Task: estimate the DFT (r2SCAN) result for BaIr2O6 (No. 162).
Answer: cell volume per atom 15.1 Å3/atom

Task: estimate the r²SCAN+U result for Sr2FeCrO6 (No. 12).
Answer: ΔE_f -2.42 eV atom⁻¹

Q: What does DFT (r2SCAN) give for LaVOTe2 (No. 12)?
A: The mass density is 6.64 g/cc, the energy above the convex hull of competing phases is 58 meV/atom, the cohesive energy per atom is 5.08 eV atom⁻¹ and the total density of states (TDOS) at E_F is 0.38 per eV per atom.

Q: What does DFT (r2SCAN) give for KLuS2 (R-3m)?
A: The mass density is 4.68 g/cc, the energy above the convex hull of competing phases is -185 meV/atom and the cohesive energy per atom is 4.91 eV atom⁻¹.

Task: estimate the hybrid DFT (HSE06) result for Ba3Lu2O5Se (No. 123).
Answer: net magnetization 0.00 μB/atom

Task: estimate the DFT-PBE result for EuTiO3 (Pm-3m).
Answer: cell volume per atom 12.1 Å3/atom
As measured, it has a volume of 11.91 Å³/atom (diffraction).

Task: estimate the DD-r²SCANH with spin-orbit coupling result for K2GeTeS2 (No. 12).
Answer: calculated bandgap energy 2.91 eV

Q: What does DFT (r2SCAN) give for KGd4O2N3 (P63/mmc)?
A: The mass density is 7.75 g/cc, the energy above the convex hull of competing phases is 3 meV/atom and the cohesive energy per atom is 5.93 eV atom⁻¹.

Q: What does DFT (r2SCAN) give for Tl3BSe3 (No. 11)?
A: The calculated min. direct gap is 1.54 eV.

Q: What does DFT (r2SCAN) give for URhPdGaGe (No. 129)?
A: The cell volume per atom is 18.2 Å3/atom.

Q: What does DFT-PBE give for K2UTe3 (No. 12)?
A: The net magnetization is 0.00 μB/atom.

Task: estimate the r²SCAN+U result for Ca2VO4 (P-1).
Answer: calculated min. direct gap 1.02 eV

Task: estimate the DFT (r2SCAN) result for BaSe2 (C2/c).
Answer: ΔE_f -1.63 eV atom⁻¹

Q: What does DFT (r2SCAN) give for LuCuTe2 (P21/m)?
A: The mass density is 7.55 g/cc, the energy above the convex hull of competing phases is 46 meV/atom and the cohesive energy per atom is 4.15 eV atom⁻¹.

Q: What does r²SCAN+rVV10 fit to orders, Monte Carlo give for titanium(III) oxide chloride (No. 59) (transition: Néel)?
A: The antiferromagnetic ordering temperature T_N by total-energy mapping is 31 K.

Task: estimate the hybrid DFT (HSE06) result for KAcS2 (P63/mmc).
Answer: calculated min. direct gap 3.90 eV, calculated SOC-corrected band gap 3.71 eV, mass density 4.36 g/cc and energy above the convex hull of competing phases 11 meV/atom

Task: estimate the hybrid DFT (HSE06) result for PbFCl-type EuBrF (P4/nmm).
Answer: HSE06 band gap 3.17 eV

Q: What does DFT-PBE give for Ba2BeP2 (No. 72)?
A: The cell volume per atom is 26.9 Å3/atom.

Task: estimate the DD-r²SCANH with spin-orbit coupling result for La2LuCl9 (No. 173).
Answer: excess of the smallest direct bandgap over the fundamental bandgap at the DD-r2SCANH level 0.05 eV

Q: What does vdW-DF-cx give for MgAl2H8 (C2) (no spin)?
A: The cell volume per atom is 9.7 Å3/atom.

Q: What does r²SCAN+rVV10 give for UTiO5 (No. 28)?
A: The V_avg (vs. Li, lower cutoff 0.05 V) is 0.74 V, the Li storage capacity down to 0.05 V is 708 mAh/g and the volume change on Li uptake down to 0.05 V is 62 %.

Q: What does DFT-PBE give for Ti2GaC MAX phase (No. 194) (compare: mixture)?
A: The volume per atom (PBE) is 13.80 Å3/atom and the formation energy ΔE_f at the Perdew–Burke–Ernzerhof level is -0.772 eV atom⁻¹.

Q: What does DFT (r2SCAN) give for Ti6WSi (No. 200)?
A: The largest local moment is 0.53 μB, the magnetisation μ_0M is 0.41 T, the unsigned degree of spin polarisation at E_F is 8 % and the energetic preference for ferromagnetism over the lowest-lying alternative ordering is 9 meV per magnetic atom.

Task: estimate the r²SCAN+rVV10 result for CaSc2I6 (No. 149).
Answer: cell volume per atom 36.5 Å3/atom